DFT results

Ba₂GaSr (space group P4/mmm), Ba-site La, 1 out of 16 by DFT-r2SCAN -> energy of substitution 0.02 eV
CuLiO₄Sr₂ (space group P4/mmm), neutral vacancy on the Cu sublattice, supercell of 32 atoms by DFT-r2SCAN (remark: doubtful: the moment doesn't fit the electron count, so bands are partly filled on this k-mesh) -> total magnetization of the cell 2.778 μB, largest on-site spin moment 0.503 μB
CdIr₂Mg₃Si₂ (space group Cm) by DFT-PBEsol -> volume per atom 16.6 Å³/atom
CaLaPd5As2 (space group P4/mmm), neutral As interstitial, 36-atom cell, from the pure elements by MACE-MPA-0 (machine-learned potential) -> formation energy E_f 1.58 eV
Ge₂NiYZn (space group I4̄m2) by SevenNet-l3i5 (machine-learned potential) (remark: without LO-TO splitting) -> highest phonon wavenumber at q = 0 (without LO–TO splitting) 243 cm⁻¹
Fe₅Ni₂Pd₂Pt (space group P4mm) by DFT-PBEsol -> formation energy -0.04 eV per atom
AuTe₄Y₅, (001)-oriented slab, ~9 Å thick, indexed on the ordered crystal's axes by DFT-r2SCAN -> electron work function 3.11 eV
HfS₂Se₄Sn₂ (space group C2/m), freestanding sheet, layer count 2 by HSE06+D3 -> ionization potential 6.42 eV
Ge₂MoSi₄Ti₂ (space group C222) by DFT-r2SCAN -> volume per atom 14.3 Å³/atom
Sr2AsBr (space group I41/amd) by DFT-HSE06 -> computed band-gap energy 1.91 eV
GeNbPt (space group P2₁/m) by MACE-MPA-0 (machine-learned potential) -> shear modulus (VRH average) 65.89 GPa, Hill-averaged Young's modulus 179.3 GPa, Poisson's ratio (Voigt–Reuss–Hill average) 0.360, longitudinal sound velocity v_l (polycrystalline) 4.938 km s⁻¹, aggregate shear-wave velocity V_S 2.308 km s⁻¹, elastic Debye temperature θ_D 306.1 K
Au₃Pd₄Sc (100) surface (space group I4/mmm), film 8.2 angstroms in thickness by DFT-PBEsol -> ionization potential 4.88 eV
AlGaNi₈V₂ (space group P1̄) by DFT-HSE06 -> computed band-gap energy 0.00 eV
AgCNO (space group P2₁/m), N-site Se, 1 out of 12 by DFT (LDA) -> total magnetization of the cell 1 μB, largest on-site spin moment 0.377 μB
SSeZr (space group P3m1), Se-site As (site 4 of 4), 25% As doping by DFT (LDA) -> computed energy gap between occupied and unoccupied states 0.000 eV
Ge₂LaNi (001) surface (space group Pnma), film 15.7 angstroms in thickness by vdW-DF2 -> computed band-gap energy 0.00 eV
Fe2Ge, (110) film, about 11 Å thick, with Ru for the outermost Fe by PBEsol+DMFT -> largest lasting magnetic moment of any d shell in the paramagnetic regime 1.467 μB, largest instantaneous d-shell moment m_inst 2.164 μB, QP mass enhancement 3.210
BiNbO₄ (space group P1̄), Bi-site Be (6-fold site), 1 out of 4 by TM (remark: doubtful) -> total magnetization of the cell 0.999 μB, largest on-site spin moment 0.168 μB
Gd3CuO6 (space group P-1) by DFT-HSE06 -> computed band-gap energy 1.90 eV
W2Mo (space group C2/m), Ta substituting for W (next to 6 Mo and 2 W), 1 in 16 by DFT-PBEsol -> D(E) averaged from about 0.4 eV below to about 0.4 eV above E_F 0.495 states/eV per atom
MoRu₇ (112̄0) surface (space group P6̄m2), film 6.8 angstroms in thickness by MVS -> D(E) averaged from about 0.2 eV below to about 0.2 eV above E_F 1.315 states/eV per atom
Ca₄Mg₃ (space group R3̄) by MEAM (force field) -> elastic stiffness constant C44 15.01 GPa, Poisson's ratio (Voigt–Reuss–Hill average) 0.256, longitudinal sound velocity v_l (polycrystalline) 5.434 km s⁻¹, aggregate shear-wave velocity V_S 3.112 km s⁻¹, elastic Debye temperature θ_D 324.2 K
PtPd2Ni5 (space group Pmm2), neutral Pd-on-Ni antisite (site 5 of 5), 32-atom cell by PBEsol+DMFT -> largest lasting magnetic moment of any d shell in the paramagnetic regime 0.543 μB, largest instantaneous d-shell moment m_inst 1.060 μB
SnS (space group Cmc21), sheet, 5 layers by HISS -> computed smallest direct gap 1.937 eV [lab value: bulk SnS (alpha-SnS, orthorhombic Pnma): smallest direct gap = 1.39 eV (single crystal, 27 K, spectroscopic ellipsometry)]